Calculated properties

Within HSE06 hybrid DFT, PtPdNiGa (Pmmm) (remark: doubtful: it includes the strain energy of another functional's geometry) is found to have a formation energy from the elements of -0.64 eV/atom.
trigonal MoWSn2S8 (P3m1) was studied in MACE-MPA-0+D3(BJ) (machine-learned potential), where its formation energy from the elements equals -0.52 eV/atom.
Within rev-vdW-DF2, trigonal PtZr2S6 (P-31m) (-1% (0001) biaxial strain) is found to have a volume of 21.4 Å^3/atom.
rhombohedral MgHgSeTe (R3m) was studied in DFT-LDA, where its volume equals 29.7 Å^3/atom.
Within AM05, AlB2-type CrB2 (-1% (0001) biaxial strain) (remark: doubtful) is found to have a volume of 7.2 Å^3/atom. In the lab, unstrained CrB2 (P6/mmm) shows a volume of 7.82 Å³/atom (diffraction).
Within r2SCAN+D3(BJ), trigonal Cr2ZrSe8 (P-3m1) is found to have a density of states N(E) averaged over approximately EF ± 0.4 eV of 0.549 states/eV per atom.
monoclinic SiO2 (C2/m) was studied in SOGGA, where its hole effective mass (harmonic mean over directions) equals 1.787 m0, its Voigt–Reuss–Hill shear modulus equals 153.0 GPa, its Young's modulus (Voigt–Reuss–Hill average) equals 378.9 GPa, its Hill-averaged Poisson ratio equals 0.238 and its longitudinal acoustic velocity (polycrystalline average) equals 10.48 km s⁻¹. In the lab, SiO2 (amorphous) shows a Poisson's ratio of 0.17. In the lab, SiO2 (amorphous, fused quartz) shows a Young's modulus of 73 GPa. In the lab, SiO2 (amorphous, glass) shows a shear modulus of 31 GPa. In the lab, SiO2 (phase not stated) shows a longitudinal speed of sound of 5.9 km/s (ceramic, density 2.63 g/cm3, plate impact tests).
tetragonal Cu3Au5 (I4mm) (at 8 GPa) was studied in EAM (force field), where its volume equals 14.2 Å^3/atom.